{"compound": "LiYSe2", "space_group": "P-3m1, no. 164", "method": "LDA (VWN)", "hole mass (harmonic mean over directions) [m_e]": 0.402}
{"compound": "CdSnGeZnSe4", "space_group": "Pm, no. 6", "method": "GW (G0W0 from r2SCAN)", "remark": "doubtful: differences from other cells or methods may come from unequal k-meshes, smearings or other settings", "calculated smallest direct gap [eV]": 1.589}
{"compound": "ZrTiC2", "space_group": "Pmmn", "method": "hybrid DFT (HSE06)", "elastic Debye temperature [K]": 819.2}
{"compound": "Mg3Co2Nb3", "space_group": "P-62m, no. 189", "method": "PET-OMat-S (machine-learned potential)", "lowest optical phonon at the zone centre (negative if imaginary) [cm⁻¹]": 91.62}
{"compound": "BiSbTe5", "space_group": "Cm", "method": "rev-vdW-DF2", "volume [Å³/atom]": 35.7}
{"compound": "Au3RbSe2", "space_group": "P-3m1, no. 164", "method": "DFT (PBEsol)", "volume [Å³/atom]": 28.0, "experiment": "volume 28.17 Å³/atom (diffraction)"}
{"compound": "ZnGe", "space_group": "Cm, no. 8", "method": "HISS", "remark": "doubtful", "mean Fermi velocity [10⁵ m/s]": 8.387}
{"compound": "NbScMg2O6", "space_group": "R3, no. 146", "method": "optB86b-vdW", "remark": "doubtful: it includes the strain energy of another functional's geometry", "formation energy [eV/atom]": -3.12}
{"compound": "ordered Hf0.5Zr0.5N", "space_group": "Pmma, no. 51", "method": "DFT (r2SCAN)", "resistivity at 300 K [μΩ cm]": 18.6}
{"compound": "ordered Mg0.75Hg0.25Te", "space_group": "P-43m, no. 215", "method": "DFT (PBEsol)", "volume [Å³/atom]": 33.6}
{"compound": "ThGeSe", "space_group": "I4/mmm, no. 139", "method": "DFT (r2SCAN)", "volume [Å³/atom]": 24.2}
{"compound": "CdHgZn2S4", "space_group": "R3m", "system": "-3% uniaxial strain along [11-20]", "method": "hybrid DFT (HSE06)", "mean transverse strain [%]": 0.939}
{"compound": "PtWHf2", "space_group": "Fm-3m, no. 225", "method": "HSEsol", "density of states within about 0.2 eV of the Fermi level [states/eV per atom]": 0.216, "mean Fermi velocity [10⁵ m/s]": 4.394}
{"compound": "Al4GdY", "space_group": "F-43m, no. 216", "method": "DFT (r2SCAN)", "formation energy [eV/atom]": -0.58}
{"compound": "Ta4Ti4SiGe3", "space_group": "Amm2, no. 38", "system": "-2.4% equibiaxial strain in (100)", "method": "MACE-MPA-0 (machine-learned potential)", "remark": "without LO-TO splitting", "highest zone-center phonon [cm-1]": 382}
{"compound": "TaPt6Al", "space_group": "P4/mmm", "method": "DFT (PBEsol)", "density [g/cm³]": 19.05, "mean distance to the nearest neighbour [Å]": 2.761, "lattice constant a [Å]": 3.923, "lattice constant c [Å]": 7.807, "mean distance from the Pt site to its 12 nearest neighbours [Å]": 2.770}
{"compound": "VNO5", "space_group": "P4/nmm", "method": "GW (G0W0 from HSE06)", "calculated band gap [eV]": 3.49}
{"compound": "CaMg2NSb", "space_group": "P4/mmm", "method": "PET-OMAD-S (machine-learned potential)", "elastic constant C44 [GPa]": 54.14, "Poisson's ratio (Hill average)": 0.181, "longitudinal speed of sound in a polycrystal [km/s]": 6.048, "transverse speed of sound in a polycrystal [km/s]": 3.773, "elastic Debye temperature [K]": 470.0}
{"compound": "Cu2BaO2", "space_group": "I4_1/amd, no. 141", "method": "TM", "remark": "doubtful: it includes the strain energy of another functional's geometry", "formation energy [eV/atom]": -1.34}
{"compound": "Ru5CoW2", "space_group": "I4/mmm, no. 139", "method": "DFT (PBEsol)", "bulk modulus [GPa]": 333}
{"compound": "GaIn3N2As2", "space_group": "Cm, no. 8", "system": "+0.5% equibiaxial strain in (010)", "method": "DFT (r2SCAN)", "energy relative to the unstrained cell [meV/atom]": 0.566, "mean in-plane stress, positive in tension [GPa]": 0.911}
{"compound": "MnMo2V", "space_group": "F-43m, no. 216", "method": "DFT (PBEsol)", "volume [Å³/atom]": 13.5}
{"compound": "AlIn3NSb3", "space_group": "Amm2, no. 38", "method": "DFT (r2SCAN)", "lattice constant a [Å]": 4.232, "lattice constant b [Å]": 8.643, "lattice constant c [Å]": 12.28, "density [g/cm³]": 5.550, "mean distance to the nearest neighbour [Å]": 2.426, "shortest distance from In to its first shell of neighbours [Å]": 2.216}
{"compound": "Al8CuTiW2", "space_group": "P312, no. 149", "method": "DFT (r2SCAN)", "density of states within about 0.4 eV of the Fermi level [states/eV per atom]": 0.509}